Computed values

Compound  Space group  System  Functional  Result  experiment
Co<sub>6</sub>PtRh  Fm-3m, No. 225  (111) surface plane  r2SCAN  surface energy 2.1 J/m2  -
Fe<sub>2</sub>Mg<sub>6</sub>Ni<sub>3</sub>O<sub>12</sub>  C2, No. 5  -  r²SCAN+U  largest atomic moment 4.01 μB; magnetisation 0.42 T; lead of parallel spins over the best other order -55 meV per magnetic atom  -
Na5BO4  I222  -  r2SCAN  net magnetic moment 0.0 μB/atom  -
Mn2FeGe  P4/mmm  -  r2SCAN  density 7.53 g/cm³; energy above competing phases 28 meV/atom; cohesive energy 3.86 eV/atom; states at Fermi level 0.59 per eV per atom  -
N<sub>2</sub>W  P-6m2, No. 187  -  r2SCAN  volume 10 Å³/atom  N2W (R-3m): volume 13.18 Å³/atom (diffraction)
AuS<sub>5</sub>SbTa  P-1, No. 2  -  r²SCAN+rVV10  volume 24 Å³/atom  -
Ba<sub>2</sub>CoO<sub>4</sub>Zn  Pmma, No. 51  -  r²SCAN+U  largest atomic moment 2.41 μB; magnetisation 0.00 T; lead of parallel spins over the best other order -73.4 meV per magnetic atom  -
Y2O2(CN2)  Immm  -  r2SCAN  bulk modulus 103 GPa  -
Ge<sub>5</sub>Mn<sub>3</sub>Zn<sub>2</sub>  Amm2, No. 38  -  r2SCAN  formation energy -0.1 eV/atom  -
MnN<sub>5</sub>Y<sub>4</sub>  Pmmm, No. 47  -  r2SCAN  net magnetic moment 0.0 μB/atom  -
Cu<sub>3</sub>O<sub>4</sub>  I4<sub>1</sub>/a, No. 88  -  r2SCAN  density 6.20 g/cm³; energy above competing phases 56 meV/atom; cohesive energy 3.90 eV/atom  -
Ni<sub>9</sub>Sn  P-3m1, No. 164  -  r2SCAN  shear modulus 85 GPa; Young's modulus 223 GPa  -